First-principles data

[PBE+D3(BJ)] wurtzite CdTe [P63mc] (remark: without LO-TO splitting): maximum zone-center phonon frequency (no LO-TO splitting) = 147 cm⁻¹ [experimental value: CdTe (F-43m): highest zone-centre phonon 141 cm⁻¹ (Raman scattering)]
[MACE-MPA-0 (machine-learned potential)] ScSbSe3 [Immm, No. 71] (remark: doubtful: it relaxed to a cell whose proportions differ from the given one's by over 8%; without LO-TO splitting): maximum zone-center phonon frequency (no LO-TO splitting) = 206 cm⁻¹
[r2SCAN+D3(BJ)] 2H-CuInO2 [P63/mmc] (remark: without LO-TO splitting): maximum zone-center phonon frequency (no LO-TO splitting) = 733 cm⁻¹ [experimental value: CuInO2 (3-layer polytype, R-3m): highest zone-centre phonon 678 cm⁻¹ (powder, Raman)]
[PET-OMAD-S (machine-learned potential)] InGaPAs [P3m1], at 1 GPa (remark: without LO-TO splitting): maximum zone-center phonon frequency (no LO-TO splitting) = 317 cm⁻¹
[MACE-MPA-0 (machine-learned potential)] Ca6BiSiN2 [Fm-3m, No. 225] (remark: without LO-TO splitting): maximum zone-center phonon frequency (no LO-TO splitting) = 321 cm⁻¹
[GFN1-xTB (tight binding)] SnSi2Ge3 [Imm2, No. 44] (remark: without LO-TO splitting): maximum zone-center phonon frequency (no LO-TO splitting) = 351 cm⁻¹
[DFT-PBEsol] In2AlSbAs2 [P3m1, No. 156], under biaxial strain of +1.6% in the (0001) plane, other dimensions fixed (remark: without LO-TO splitting): maximum zone-center phonon frequency (no LO-TO splitting) = 333 cm⁻¹
[DFT-PBE] TaNi2 [I4/mmm] (remark: without LO-TO splitting): maximum zone-center phonon frequency (no LO-TO splitting) = 247 cm⁻¹
[MACE-MPA-0 (machine-learned potential)] ordered Al0.5Ga0.5N [R3m, No. 160] (remark: without LO-TO splitting): maximum zone-center phonon frequency (no LO-TO splitting) = 710 cm⁻¹
[vdW-DF2] half-Heusler yttrium palladium bismuthide [F-43m, No. 216] (remark: without LO-TO splitting): maximum zone-center phonon frequency (no LO-TO splitting) = 134 cm⁻¹
[DFT (LDA)] tin monosulfide, 2D form (remark: without LO-TO splitting): maximum zone-center phonon frequency (no LO-TO splitting) = 297 cm⁻¹
[DFT-PBEsol] Al2AsBi [P3m1] (remark: without LO-TO splitting): maximum zone-center phonon frequency (no LO-TO splitting) = 349 cm⁻¹
[DFT-PBE] Hg2CuTi-type Ti2CoSi (remark: without LO-TO splitting): maximum zone-center phonon frequency (no LO-TO splitting) = 324 cm⁻¹
[PET-OMat-S (machine-learned potential)] cubic tungsten trioxide, +0.8% (110) biaxial strain (remark: without LO-TO splitting): maximum zone-center phonon frequency (no LO-TO splitting) = 602 cm⁻¹
[DFT (LDA)] LiYCu4 [F-43m, No. 216] (remark: without LO-TO splitting): maximum zone-center phonon frequency (no LO-TO splitting) = 357 cm⁻¹
[DFT-PBE] rubidium bromide [Fm-3m, No. 225], cell parameters taken from KBr (remark: without LO-TO splitting): maximum zone-center phonon frequency (no LO-TO splitting) = 105 cm⁻¹ [experimental value: RbBr (Fm-3m): highest zone-centre phonon 88 cm⁻¹ (film, far-infrared transmission)]
[PBE+U] tetragonal barium titanate, +0.8% (100) biaxial strain (remark: without LO-TO splitting): maximum zone-center phonon frequency (no LO-TO splitting) = 465 cm⁻¹ [experimental value: unstrained BaTiO3 (tetragonal perovskite, P4mm): highest zone-centre phonon 520 cm⁻¹ (powder, 300 K, Raman spectroscopy)]
[DFT-PBE] RbO4Cl [F-43m, No. 216] (remark: without LO-TO splitting): maximum zone-center phonon frequency (no LO-TO splitting) = 1015 cm⁻¹
[DFT-PBE] ruthenium diselenide [Pnnm, No. 58], cell parameters taken from FeSe2 (remark: without LO-TO splitting): maximum zone-center phonon frequency (no LO-TO splitting) = 332 cm⁻¹
[rev-vdW-DF2] BN [P-6m2], at 1.5 GPa (remark: without LO-TO splitting): maximum zone-center phonon frequency (no LO-TO splitting) = 1353 cm⁻¹ [experimental value: BN (hexagonal, AA' stacking, P63/mmc) at ambient pressure: highest zone-centre phonon 1366 cm⁻¹ (Raman spectroscopy)]
[revPBE+D3(BJ)] matlockite-type calcium hydride bromide, +2% (001) biaxial strain (remark: without LO-TO splitting): maximum zone-center phonon frequency (no LO-TO splitting) = 997 cm⁻¹
[DFT-PBEsol] niobium phosphide [I41md, No. 109] (remark: without LO-TO splitting): maximum zone-center phonon frequency (no LO-TO splitting) = 392 cm⁻¹ [experimental value: highest zone-centre phonon 389.2 cm⁻¹ (non-centrosymmetric body-centred tetragonal (NbAs type), single crystal, 300 K, polarized micro-Raman)]
[DFT-PBEsol] niobium digermanide [I4/mmm, No. 139], pressure: 3 GPa (remark: without LO-TO splitting): maximum zone-center phonon frequency (no LO-TO splitting) = 229 cm⁻¹
[DFT-PBE] RuSi2 [Fm-3m, No. 225], cell parameters taken from CoSi2 (remark: without LO-TO splitting): maximum zone-center phonon frequency (no LO-TO splitting) = 386 cm⁻¹
[MACE-MPA-0 (machine-learned potential)] AgSbSeTe [P3m1, No. 156] (remark: without LO-TO splitting): maximum zone-center phonon frequency (no LO-TO splitting) = 139 cm⁻¹
[DFT-PBEsol] rock salt hafnium carbide [Fm-3m, No. 225], +1% uniaxial strain parallel to [001] (remark: without LO-TO splitting): maximum zone-center phonon frequency (no LO-TO splitting) = 461 cm⁻¹
[PET-OMat-S (machine-learned potential)] TaAl [P4/mmm, No. 123], -1% uniaxial strain parallel to [001] (remark: without LO-TO splitting): maximum zone-center phonon frequency (no LO-TO splitting) = 301 cm⁻¹
[DFT (r2SCAN)] niobium ditelluride, 2D form (remark: without LO-TO splitting): maximum zone-center phonon frequency (no LO-TO splitting) = 246 cm⁻¹
[rigid-ion Morse (force field)] alpha-lithium aluminate, +2.4% uniaxial strain parallel to [1-100] (remark: without LO-TO splitting): maximum zone-center phonon frequency (no LO-TO splitting) = 839 cm⁻¹
[MACE-MPA-0+D3(BJ) (machine-learned potential)] HfZrTi2Se8 [Pm, No. 6] (remark: without LO-TO splitting): maximum zone-center phonon frequency (no LO-TO splitting) = 235 cm⁻¹
[DFT (r2SCAN)] CaAl2Si2 [P-3m1, No. 164], +2% (0001) biaxial strain (remark: without LO-TO splitting): maximum zone-center phonon frequency (no LO-TO splitting) = 362 cm⁻¹
[DFT-PBE] Hg3S2Se [P-3m1], on the lattice of Pb3S2Se (remark: without LO-TO splitting): maximum zone-center phonon frequency (no LO-TO splitting) = 98 cm⁻¹